Simulation summary

According to DFT (PBEsol), Fe$_{5}$Co$_{2}$Pd$_{2}$Mn (No. 38) has a near-Fermi-level density of states (DOS, window half-width ≈ 0.2 eV) of 0.967 states/eV per atom, a spin polarisation near the Fermi level of -20.07 % and a largest local spin magnetic moment μ$_{spin}$ of 2.791 Bohr magnetons.
According to PW91, TaNbCN (Pm) (+1% biaxial strain in the (001) plane) has a near-Fermi-level density of states (DOS, window half-width ≈ 0.2 eV) of 0.567 states/eV per atom, a strain energy per atom of 4.816 meV per atom and a direction-averaged in-plane stress σ$_{ip}$ (positive for tension) of 6.657 GPa.
At the DFT (PBE) level, CaTiNP (No. 160) (lattice fixed to that of CaHfNP) shows a near-Fermi-level density of states (DOS, window half-width ≈ 0.2 eV) of 0.217 states/eV per atom and an average electron speed at the Fermi level of 4.313 10⁵ m/s.
At the DFT (r2SCAN) level, Cd2AsBr (P-6m2) shows a near-Fermi-level density of states (DOS, window half-width ≈ 0.2 eV) of 0.184 states/eV per atom and an average electron speed at the Fermi level of 4.050 10⁵ m/s.
At the DFT (PBE) level, ordered Sn$_{1.5}$Si$_{0.5}$C (No. 156) (under 3 GPa) shows a near-Fermi-level density of states (DOS, window half-width ≈ 0.2 eV) of 0.334 states/eV per atom.
At the rSCAN level, PbGe (No. 186) shows a near-Fermi-level density of states (DOS, window half-width ≈ 0.2 eV) of 0.103 states/eV per atom.
According to DFT-LDA, Cu2ZnGeTe4 (I-42m) (remark: doubtful) has a near-Fermi-level density of states (DOS, window half-width ≈ 0.2 eV) of 0.085 states/eV per atom.
At the DFT (PBEsol) level, HfZrN (Cmmm) shows a near-Fermi-level density of states (DOS, window half-width ≈ 0.2 eV) of 0.468 states/eV per atom.
According to DFT (PBEsol), LiAg2In (Fm-3m) (on the lattice of LiAg2Ge) has a near-Fermi-level density of states (DOS, window half-width ≈ 0.2 eV) of 0.251 states/eV per atom, an average electron speed at the Fermi level of 13.25 10⁵ m/s, a G$_{H}$ of 26.37 GPa, a Hill-averaged Young's modulus of 73.83 GPa, a c$_{11}$ of 132.0 GPa and a c$_{12}$ of 118.1 GPa.
At the rev-vdW-DF2 level, 1T-CrSe$_{2}$ (-1.5% (0001) biaxial strain) shows a near-Fermi-level density of states (DOS, window half-width ≈ 0.2 eV) of 0.584 states/eV per atom, an average electron speed at the Fermi level of 3.573 10⁵ m/s, a spin polarisation near the Fermi level of 73.94 %, a largest local spin magnetic moment μ$_{spin}$ of 2.442 Bohr magnetons, a strain energy per atom of 3.525 meV per atom and a direction-averaged in-plane stress σ$_{ip}$ (positive for tension) of -1.785 GPa.
According to LAK, MoMn (Cmmm) (remark: doubtful) has a near-Fermi-level density of states (DOS, window half-width ≈ 0.2 eV) of 0.906 states/eV per atom, an average electron speed at the Fermi level of 4.707 10⁵ m/s, a spin polarisation near the Fermi level of -11.30 % and a largest local spin magnetic moment μ$_{spin}$ of 2.983 Bohr magnetons.
According to DFT (r2SCAN), MnSnTe$_{3}$ (No. 146) has a near-Fermi-level density of states (DOS, window half-width ≈ 0.2 eV) of 0.469 states/eV per atom, a spin polarisation near the Fermi level of 20.24 % and a largest local spin magnetic moment μ$_{spin}$ of 4.074 Bohr magnetons.
According to DFT (PBE), rocksalt YS (under 1 GPa) has a near-Fermi-level density of states (DOS, window half-width ≈ 0.2 eV) of 0.455 states/eV per atom and an average electron speed at the Fermi level of 8.733 10⁵ m/s.
At the PBEsol+D3 level, Cu$_{2}$NF (No. 115) (-0.8% (001) biaxial strain) shows a near-Fermi-level density of states (DOS, window half-width ≈ 0.2 eV) of 0.330 states/eV per atom and an average electron speed at the Fermi level of 3.469 10⁵ m/s.
According to DFT (PBE), ordered W$_{0.5}$Mo$_{0.5}$N (No. 164) (+1.6% (10$\bar{1}$0) biaxial strain) has a near-Fermi-level density of states (DOS, window half-width ≈ 0.2 eV) of 0.479 states/eV per atom, an average electron speed at the Fermi level of 6.922 10⁵ m/s, a strain energy per atom of 11.86 meV per atom and a direction-averaged in-plane stress σ$_{ip}$ (positive for tension) of 11.60 GPa.
At the BLYP level, NaCl-type ZrS shows a near-Fermi-level density of states (DOS, window half-width ≈ 0.2 eV) of 0.723 states/eV per atom and an average electron speed at the Fermi level of 7.454 10⁵ m/s.
At the DFT (PBE) level, Zr$_{2}$CS MAX phase (+2.4% (11$\bar{2}$0) biaxial strain) shows a near-Fermi-level density of states (DOS, window half-width ≈ 0.2 eV) of 0.208 states/eV per atom.
According to r²SCAN+rVV10, CuSn (No. 191) (+2.4% equibiaxial strain in (0001), other strain components zero) has a near-Fermi-level density of states (DOS, window half-width ≈ 0.2 eV) of 0.397 states/eV per atom, a strain energy per atom of 12.19 meV per atom and a direction-averaged in-plane stress σ$_{ip}$ (positive for tension) of 4.124 GPa.
According to PBE+SOC, HfTiMo2 (P2/m) has a near-Fermi-level density of states (DOS, window half-width ≈ 0.2 eV) of 1.084 states/eV per atom.
At the DFT (PBEsol) level, Ru$_{3}$Ir$_{5}$ (No. 38) (+2.4% equibiaxial strain in (001), other strain components zero) (remark: doubtful: the k-mesh, or the interpolation on it, may be too coarse) shows a near-Fermi-level density of states (DOS, window half-width ≈ 0.2 eV) of 1.038 states/eV per atom.
At the DFT (PBE) level, CaCdZn (Ima2) (+1.5% biaxial strain in the (001) plane) shows a near-Fermi-level density of states (DOS, window half-width ≈ 0.2 eV) of 0.595 states/eV per atom, a strain energy per atom of 2.328 meV per atom and a direction-averaged in-plane stress σ$_{ip}$ (positive for tension) of 1.144 GPa.
At the DFT-LDA level, NbW$_{2}$C$_{2}$N (No. 156) (+3% equibiaxial strain in (0001), other strain components zero) shows a near-Fermi-level density of states (DOS, window half-width ≈ 0.2 eV) of 0.250 states/eV per atom, a strain energy per atom of 50.13 meV per atom and a direction-averaged in-plane stress σ$_{ip}$ (positive for tension) of 24.42 GPa.
According to DFT (PBEsol), BiTiO$_{3}$ (No. 221) (under 4 GPa) has a near-Fermi-level density of states (DOS, window half-width ≈ 0.2 eV) of 0.440 states/eV per atom.
At the DFT (PBEsol) level, YVO$_{3}$ (No. 74) (uniaxial [010] strain of -2%) shows a near-Fermi-level density of states (DOS, window half-width ≈ 0.2 eV) of 0.547 states/eV per atom, a spin polarisation near the Fermi level of 97.47 %, a largest local spin magnetic moment μ$_{spin}$ of 1.754 Bohr magnetons, a strain energy per atom of 3.267 meV per atom and an axial stress under uniaxial loading (tensile positive) of -4.508 GPa. Experimentally, unstrained YVO3 (low-temperature perovskite phase (below 75 K), Pnma) has an ordered moment of 1.72 μB (single crystal, for V, neutron diffraction magnetic refinement).
According to DFT (PBE), Ni$_{3}$Fe (No. 10) has a near-Fermi-level density of states (DOS, window half-width ≈ 0.2 eV) of 1.058 states/eV per atom, a spin polarisation near the Fermi level of -70.53 % and a largest local spin magnetic moment μ$_{spin}$ of 2.638 Bohr magnetons. In experiments on Ni3Fe (Cu3Au type, Pm-3m), the ordered moment is 2.99 μB (for Fe, ordered state).
At the DFT (PBE) level, GeSi$_{3}$C (No. 8) (+2% (001) biaxial strain) shows a near-Fermi-level density of states (DOS, window half-width ≈ 0.2 eV) of 0.040 states/eV per atom.
According to DFT (PBEsol), FeCo$_{6}$ (No. 166) (+1.5% equibiaxial strain in (0001), other strain components zero) has a near-Fermi-level density of states (DOS, window half-width ≈ 0.2 eV) of 1.108 states/eV per atom, a spin polarisation near the Fermi level of -66.64 %, a largest local spin magnetic moment μ$_{spin}$ of 2.433 Bohr magnetons, a strain energy per atom of 7.479 meV per atom and a direction-averaged in-plane stress σ$_{ip}$ (positive for tension) of 7.482 GPa.
According to PBE+D3(BJ), WVAs$_{2}$Cl$_{2}$ (No. 187) has a near-Fermi-level density of states (DOS, window half-width ≈ 0.2 eV) of 0.611 states/eV per atom.
At the DFT (PBE) level, an isolated sheet of ZrTiAs2Br2 (remark: doubtful) shows a near-Fermi-level density of states (DOS, window half-width ≈ 0.2 eV) of 0.354 states/eV per atom.
According to PW91, Hf2Zr3N5 (R-3m) has a near-Fermi-level density of states (DOS, window half-width ≈ 0.2 eV) of 0.339 states/eV per atom.
According to LAK, hcp Ir has a near-Fermi-level density of states (DOS, window half-width ≈ 0.2 eV) of 1.191 states/eV per atom.
At the DFT (PBEsol) level, SnZn4O5 (Imm2) shows a near-Fermi-level density of states (DOS, window half-width ≈ 0.2 eV) of 0.033 states/eV per atom.